Compound & Symmetry & System & observed & Theory & Remark & Result \\
\hline
rock-salt NbC & Fm-3m & at 3 GPa & NbC (Fm-3m) at ambient pressure: volume 11.16 Å³/atom (diffraction) & PET-MAD-S 1.6 (machine-learned potential) & - & cell volume per atom 11.2 Å3/atom \\
MnCl2 & C2/m & +4.5% shear strain between [010] and [100] & - & rev-vdW-DF2 & - & mean NN distance 2.497 angstrom; shortest center-to-vertex distance in the Cl coordination polyhedron 2.497 angstrom; d$_{max}$ from Cl to its first coordination shell 2.548 angstrom \\
SrAg4CaO4 & C2 & - & - & r2SCAN+rVV10 & doubtful: it includes the strain energy of another functional's geometry & ΔE$_{f}$ -1.27 eV atom⁻¹ \\
ZrWN$_{2}$ & P$\bar{6}$, no. 174 & - & - & SevenNet-l3i5 (machine-learned potential) & - & lowest optical phonon frequency at Γ (imaginary shown as negative) 49.32 cm^-1 \\
Mo$_{4}$Re & C2/m, no. 12 & (001) biaxial strain, ε = -1% & - & PBE & - & DOS within ~0.2 eV of E$_{F}$ 0.810 states/eV per atom \\
CdFe$_{4}$P$_{4}$S & I4/mmm, no. 139 & - & - & r2SCAN & - & DOS within ~0.2 eV of E$_{F}$ 0.789 states/eV per atom; electron spin polarization in an energy window around E$_{F}$ -33.24 %; largest local spin magnetic moment μ$_{spin}$ 2.182 Bohr magnetons \\
Cd$_{2}$ZnCl$_{6}$ & P$\bar{3}$m1, no. 164 & uniaxial strain ∥ [11$\bar{2}$0]: +4.5%, transverse dimensions constant & - & PBE+D3(BJ) & - & calculated min. direct gap 3.485 eV \\
Zn$_{2}$Cr$_{3}$CoO$_{8}$ & C2/m, no. 12 & - & - & PBE+U & - & largest local spin magnetic moment μ$_{spin}$ 2.940 Bohr magnetons \\